At the GW (G0W0@PBE) level, wurtzite BAs (P6_3mc) (biaxial ε∥ = +1%, (0001) plane) shows a calculated smallest direct gap of 2.589 eV. In the lab, unstrained BAs (zinc blende, F-43m) shows a smallest direct gap of 4.12 eV (300 K, spectroscopic ellipsometry).

At the PBE0 level, TlInN2 (P3m1) (biaxial ε∥ = +1%, (10-10) plane) shows a calculated smallest direct gap of 0.848 eV.

At the optB88-vdW level, PbSnI4 (R-3m) (biaxial ε∥ = +0.5%, (0001) plane) shows a calculated smallest direct gap of 2.015 eV.

At the PBEsol level, ordered Ge0.25Si0.75 (R3m) shows a calculated smallest direct gap of 1.104 eV.